Simulation summary

Within r²SCAN, Ni2PdPtSi4 (Pm) (+1.2% biaxial strain in the (001) plane) is found to have a computed E_g of 0.00 eV.
Within GGA-PBE, GeSc2SeTe3 (Imm2) (+3% uniaxial strain along [001], other dimensions held) (remark: doubtful: the gap is so narrow that the bands may be crossed or inverted) is found to have a computed E_g of 0.07 eV.
ZrHfSi2O8 (I-4m2) was studied in GGA-PBEsol, where its computed E_g equals 4.46 eV.
Within HSE06@PBE, MoWSe4 (P-6m2) is found to have a computed E_g of 1.31 eV. Experiment gives Mo0.5W0.5Se2 (monolayer, P63/mmc) an optical gap of 1.57 eV (monolayer, 300 K, photoluminescence).
hexagonal Rb3Sb (P63/mmc) (-2.4% biaxial strain in the (0001) plane) was studied in GGA-PBEsol (remark: doubtful: the gap is so narrow that the bands may be crossed or inverted), where its computed E_g equals 0.08 eV. When unstrained Rb3Sb (β, Fm-3m) is measured, the band gap is 1.0 eV.
SnBr4 (P-43m) was studied in GW (G0W0@PBE), where its computed E_g equals 4.10 eV.
Within PBE0, Sn3SiGe4 (Cm) (+1% biaxial strain in the (001) plane, other dimensions held) (remark: doubtful: the k-mesh, or the interpolation on it, may be too coarse) is found to have a computed E_g of 0.48 eV.
Within revPBE, NbTa2N3 (P-6) is found to have a computed E_g of 0.00 eV.
FePd (P4/mmm) (on the lattice of NiFe) was studied in GGA-PBE, where its computed E_g equals 0.00 eV.
Within r²SCAN, GaBePt2 (Fm-3m) is found to have a computed E_g of 0.00 eV.
PbSiC2 (P-4m2) was studied in GGA-PBE, where its computed E_g equals 0.95 eV.
BC2N (P2221) was studied in PBE0, where its computed E_g equals 4.10 eV. Measurements on BC2N (phase not stated) find a band gap of 2.0 eV.
Within GGA-PBEsol, HfSn3Se8 (Cmmm) (at 0.5 GPa) is found to have a computed E_g of 0.00 eV.
Within HSE06@PBE, TeSi3O8 (C2) is found to have a computed E_g of 5.31 eV.
Within HSE06@PBE, a sheet of Ga4Se3S is found to have a computed E_g of 2.87 eV.
GeSi5N8 (I-4) (+1.5% biaxial strain in the (100) plane) was studied in GFN1-xTB (tight binding), where its computed E_g equals 3.45 eV.
Within WC, NbTi2HfSi8 (Amm2) is found to have a computed E_g of 0.00 eV.
La6AgIn (P-6m2) was studied in PBE+U, where its computed E_g equals 0.00 eV.
Within HSEsol, NbZr4CrN6 (P-3m1) is found to have a computed E_g of 0.00 eV.
Within GGA-PBEsol, Y2O3 (Pbcn) is found to have a computed E_g of 4.28 eV. As measured, Y2O3 (bixbyite, Ia-3) has a band gap of 5.5 eV.
Within PBE0, In4S5Se (C2) (+2.4% biaxial strain in the (010) plane) (remark: doubtful: the step to a band edge, which was taken from another method's bands, may not hold here) is found to have a computed E_g of 1.37 eV.
Within optB86b-vdW, Ge2SiC (P-4m2) is found to have a computed E_g of 0.00 eV.
AgIn (P-6m2) was studied in GGA-PBEsol, where its computed E_g equals 0.00 eV.
Within r2SCAN+D3(BJ), Ga3SbS4 (I4/mmm) (-4.5% biaxial strain in the (001) plane) is found to have a computed E_g of 0.00 eV.